monoclinic WCS (C2/m), at 5 GPa; r²SCAN; DOS within ~0.2 eV of E_F 0.364 states/eV per atom
tetragonal MnFePt₃Ni₃ (P4mm); rSCAN; DOS within ~0.2 eV of E_F 0.526 states/eV per atom; degree of spin polarisation around E_F -35.85 %; largest on-site spin moment 3.856 μ_B
B1 SiC; PBE+D3; DOS within ~0.2 eV of E_F 0.140 states/eV per atom
1T-PtSe₂ (P-3m1), at 2 GPa; GGA-PBE; DOS within ~0.2 eV of E_F 0.241 states/eV per atom
C54 TiSi₂ (Fddd), (001) plane strained biaxially by +1%; WC; DOS within ~0.2 eV of E_F 0.354 states/eV per atom
monoclinic Nb₄CN₃ (Pm), (100) plane strained biaxially by -0.5%; GGA-PBE; DOS within ~0.2 eV of E_F 0.453 states/eV per atom; strain energy 0.494 meV atom⁻¹; average in-plane stress (tensile positive) -1.095 GPa
tetragonal GaSb (P4/mmm), at 6 GPa; GGA-PBE; DOS within ~0.2 eV of E_F 0.454 states/eV per atom
hexagonal close-packed Pd; GGA-PBE; DOS within ~0.2 eV of E_F 2.412 states/eV per atom; ⟨v_F⟩ 2.386 10⁵ m/s
rhombohedral KVS₂ (R3m), in the unit cell of KVSe₂; GGA-PBEsol; DOS within ~0.2 eV of E_F 1.036 states/eV per atom; ⟨v_F⟩ 0.938 10⁵ m/s; degree of spin polarisation around E_F 100 %; largest on-site spin moment 1.862 μ_B
monoclinic Pt₃PdGe₂Si₂ (Pm), (010) plane strained biaxially by -0.75%; revPBE; DOS within ~0.2 eV of E_F 0.259 states/eV per atom
orthorhombic Pb₂Si₂CGe₃ (Amm2); rSCAN; DOS within ~0.2 eV of E_F 0.278 states/eV per atom
hexagonal SrNi₂Ag₃ (P6/mmm), (0001) plane strained biaxially by +1%; GGA-PBE (remark: doubtful); DOS within ~0.2 eV of E_F 0.560 states/eV per atom
tetragonal Ti₃Ta₂Pt₄Cu (P4mm); GGA-PBEsol; DOS within ~0.2 eV of E_F 0.944 states/eV per atom
B2 CuTi; RPBE; DOS within ~0.2 eV of E_F 0.738 states/eV per atom; ⟨v_F⟩ 3.118 10⁵ m/s; degree of spin polarisation around E_F -3.99 %; largest on-site spin moment 0.744 μ_B
trigonal TiNb₃Al₂C₂ (P3m1), +2.4% equibiaxial strain in (0001), other strain components zero; GGA-PBE; DOS within ~0.2 eV of E_F 0.431 states/eV per atom
PtCuAl2 (P2/m), -1.5% biaxial strain in the (001) plane; GGA-PBEsol; DOS within ~0.2 eV of E_F 0.327 states/eV per atom; ⟨v_F⟩ 7.310 10⁵ m/s; strain energy 6.019 meV atom⁻¹; average in-plane stress (tensile positive) -4.474 GPa
IrCo (R-3m), -2.25% biaxial strain in the (0001) plane, other dimensions held; GGA-PBE (remark: not the ground state); DOS within ~0.2 eV of E_F 1.395 states/eV per atom; ⟨v_F⟩ 3.890 10⁵ m/s; degree of spin polarisation around E_F -5.45 %; largest on-site spin moment 1.412 μ_B; strain energy 30.64 meV atom⁻¹; average in-plane stress (tensile positive) -17.87 GPa
bct Sn (I4/mmm), initial space group I4/mmm; LDA; DOS within ~0.2 eV of E_F 0.519 states/eV per atom; ⟨v_F⟩ 15.88 10⁵ m/s; Hill-averaged shear modulus G_H 12.16 GPa; VRH-averaged elastic modulus E 34.04 GPa; ΔE with respect to the β-tin structure 67.84 meV atom⁻¹; isotropic Poisson ratio (VRH) 0.400 [lab value: Sn (I41/amd): shear modulus = 20.8 GPa, Poisson's ratio = 0.36; Sn (tetragonal (white tin), I41/amd): Young's modulus = 53 GPa]
rhombohedral InGaAsSb (R3m), under uniaxial strain of +1% in the [0001] direction; GGA-PBEsol; DOS within ~0.2 eV of E_F 0.120 states/eV per atom; strain energy 0.735 meV atom⁻¹; uniaxial stress (tension positive) 0.832 GPa
monoclinic HfZrPdP (P2₁/m); GGA-PBEsol; DOS within ~0.2 eV of E_F 0.681 states/eV per atom
Ta2CrC3 (Immm), -1% biaxial strain in the (001) plane; GGA-PBE; DOS within ~0.2 eV of E_F 0.263 states/eV per atom; degree of spin polarisation around E_F 3.68 %; largest on-site spin moment 2.417 μ_B
orthorhombic HfTi₂Si₃ (Cmmm); LDA; DOS within ~0.2 eV of E_F 0.524 states/eV per atom
hexagonal Ti₆AlSb (P-6m2), at 7.5 GPa; r²SCAN; DOS within ~0.2 eV of E_F 0.914 states/eV per atom
monoclinic NbW₆ (C2/m), +3% equibiaxial strain in (001), other strain components zero; GGA-PBE; DOS within ~0.2 eV of E_F 0.388 states/eV per atom; average in-plane stress (tensile positive) 16.76 GPa